First-principles data

Task: estimate the rSCAN result for Heusler Co2MnGa(110) surface in Fm-3m (6.0 Å thick).
Answer: magnetization M 1.39 μB/atom

Q: What does PBEsol give for a substitutional gallium impurity at the germanium site (3-fold site) in ZrGe2N4 in R3m (on 1 of 8 sublattice sites) (remark: doubtful: the moment doesn't fit the electron count, so bands are partly filled on this k-mesh)?
A: The net μ_spin per cell is 0.788 μB and the maximum local spin moment is 0.052 μB.

Q: What does PBEsol give for a neutral vacant tin site (site 3 of 3) in ordered Sn0.1875Ge0.75Si0.0625 in P3m1 (supercell size: 48 atoms)?
A: The calculated gap between the highest occupied and lowest unoccupied levels is 0.000 eV.

Q: What does LDA give for Mn substituting for Si (next to 3 Ge and 1 Sn) in Sn5Ge4Si3 in P3m1 (1 in 9) (remark: doubtful: the moment doesn't fit the electron count, so bands are partly filled on this k-mesh)?
A: The calculated gap between the highest occupied and lowest unoccupied levels is 0.000 eV.

Q: What does PET-MAD-S 1.6 (machine-learned potential) give for the (11-20) surface of KCd2Zn2As3 in R-3m (4.2 Å film)?
A: The surface energy γ is 0.45 J m-2.

Task: estimate the PBEsol result for MgCo2B2 in I4/mmm.
Answer: heat of formation -0.34 eV atom⁻¹

Task: estimate the HISS+SOC result for the (100) surface of InGa4AsSb4 in Imm2 (8.7 Å film).
Answer: electron affinity 3.80 eV

Q: What does r2SCAN give for Ce2Ru2Al in Cmce?
A: The density of states within about 0.2 eV of the Fermi energy is 1.273 states/eV per atom.

Q: What does HSE06 give for a substitutional rubidium impurity at the potassium site in KCuO in I4/mmm (on 1 of 12 sublattice sites)?
A: The calculated largest energy gap near the Fermi level is 2.921 eV and the calculated gap between the highest occupied and lowest unoccupied levels is 2.921 eV.

Task: estimate the PBEsol result for CaPb2Te3(010) surface in Immm (12.8 Å thick).
Answer: ionization energy 4.52 eV

Task: estimate the HSE06 result for CrB-type NbB in Cmcm.
Answer: calculated band gap E_g 0.00 eV
As measured, it has a band gap of 0 eV (B_f, a metal, no gap).

Q: What does SOGGA give for neutral antisite cobalt on the tin sublattice in SnCo3Ge2 in P6/mmm (pure-element reservoirs, 36-atom supercell) (remark: doubtful: it includes the strain energy of another functional's geometry)?
A: The E_f is 2.69 eV.

Task: estimate the LDA result for a neutral vacant tin site in ZrSnTe4 in Imma (supercell size: 24 atoms).
Answer: density of states within about 0.4 eV of the Fermi energy 0.631 states/eV per atom

Task: estimate the HSEsol result for lanthanum zinc titanate in P2_1/c.
Answer: calculated largest energy gap near the Fermi level 4.714 eV and calculated gap between the highest occupied and lowest unoccupied levels 4.714 eV
As measured, it has a band gap of 3.9 eV (powder, diffuse reflectance).

Task: estimate the PBEsol+DMFT result for a substitutional silver impurity at the iridium site in Ti2IrAl3 in P6_3/mmc (on 1 of 6 sublattice sites).
Answer: long-time d-shell moment in the paramagnet (maximum over sites) 0.450 μB and largest instantaneous d-electron local moment 1.685 μB

Task: estimate the r2SCAN result for a neutral vacant nitrogen site (site 1 of 2) in ZrNb4VN6 in R3 (supercell size: 48 atoms).
Answer: average nearest-neighbor outward relaxation at the defect site 0.015 Å and maximum change in position of a host atom 0.065 Å

Task: estimate the PBEsol result for ordered Pd2Al0.5Ga0.5S3 in P1.
Answer: mean atomic volume 18.5 A^3/atom

Task: estimate the PBEsol result for the (101) surface of RuCuAl4 in P4/nbm (11.7 Å film).
Answer: work function 4.69 eV

Q: What does r2SCAN give for a substitutional yttrium impurity at the scandium site in ScAl2 in P6_3/mmc (on 1 of 12 sublattice sites)?
A: The substitution energy is -0.01 eV.

Q: What does LDA give for CdZn2Se3(11-20) surface in P3m1 (8.2 Å thick) (remark: doubtful: it includes the strain energy of another functional's geometry)?
A: The surface energy γ is 0.44 J m-2.

Task: estimate the r2SCAN result for a substitutional yttrium impurity at the lanthanum site in La2Rh2In in P4/mbm (on 1 of 12 sublattice sites).
Answer: substitution energy -0.02 eV

Task: estimate the PBEsol result for Pt substituting for Rh in MnRhCoGe in F-43m (1 in 8).
Answer: lattice constant a 5.862 Å, average distance from the dopant site to its 8 nearest neighbors 2.572 Å and relative variation of the volume per atom 0.781 %

Task: estimate the r2SCAN result for a substitutional yttrium impurity at the scandium site in MgSc2Si2 in P4/mbm (on 1 of 12 sublattice sites).
Answer: substitution energy -0.02 eV

Task: estimate the r2SCAN+rVV10 result for Sr3Cu2Ge3(110) surface in Cmcm (7.9 Å thick).
Answer: density of states within about 0.2 eV of the Fermi energy 0.734 states/eV per atom